When KIBr2Cl2 (Ima2, No. 46) is calculated with r2SCAN+rVV10, the energy of formation is -0.88 eV/atom.

We ran r2SCAN+rVV10 on Li3PH2 (P4mm, No. 99) and found that its calculated least direct gap is 2.64 eV.

When CsCuO (Cmcm) is calculated with DFT (r2SCAN), the change of the mean refractive index with pressure is 43.24 10⁻³ per GPa, the largest stress-optic coefficient is 87.45 per TPa, the largest acousto-optic figure of merit for longitudinal sound is 404.55 10⁻¹⁵ s³/kg and the largest Brillouin figure n⁷p²/ρv is 1280.2 10⁻⁹ m² s/kg.

We ran HSE06 with spin-orbit coupling on Zr3Po3Cl14 (P2, No. 3) and found that its band gap with spin-orbit coupling in HSE06 is 1.17 eV, its spin splitting at the valence edge in HSE06 is 431 meV, its Rashba coefficient of the valence edge in HSE06 is 2.70 eV Å, its share of Rashba's pattern in the valence edge's spins in HSE06 is 15 %, its share of the valence edge's spins on one axis in HSE06 is 100 % and its overall share of the valence edge's spins on one axis in HSE06 is 100 %.

We ran DFT (PBEsol) on Ca3Al8B12 (P4/mmm, No. 123) and found that its net moment is 0.00 μB/atom.

When K2Li2Be3F10 (P21212, No. 18) is calculated with r2SCAN+rVV10, the density is 2.03 g/cm³, the energy above competing phases is 49 meV/atom and the cohesive energy is 4.85 eV/atom.

When Na2SiO3 (Cmc21, No. 36) (without spin polarization) is calculated with DFT (r2SCAN), the volume is 12.7 Å³/atom. As measured, Na2SiO3 (Cmc21) has a volume of 12.58 Å³/atom (diffraction).

We ran an optimally tuned hybrid with spin-orbit coupling on Tl2BaS2 (R-3m, No. 166) and found that its calculated band gap is 2.29 eV.

When NaAs (P212121, No. 19) is calculated with an independent-particle absorption spectrum (r2SCAN, shifted to HSE06's gap), the electronic permittivity by independent particles is 8.61, the long-wave birefringence by independent particles is 0.371, the long-wave refractive index by independent particles is 2.93, the spread of the onset of absorption between polarisations is 0.44 eV and the calculated height of the onset of absorption above the band gap is 0.09 eV.

We ran DFT (r2SCAN) on Ba5Cu42P10 (Pmm2, No. 25) and found that its energy of formation is -0.27 eV/atom.

When YCo2B2C (I4/mmm, No. 139) is calculated with DFT (r2SCAN), the density is 6.20 g/cm³, the energy above competing phases is 30 meV/atom, the cohesive energy is 6.02 eV/atom and the states at Fermi level is 0.40 per eV per atom.

When MgZr (P4/mmm) is calculated with DFT (r2SCAN), the largest atomic moment is 0.50 μB, the magnetisation is 0.00 T, the size of the spin polarisation at Fermi level is 0.0 % and the lead of parallel spins over the best other order is -9.8 meV per magnetic atom.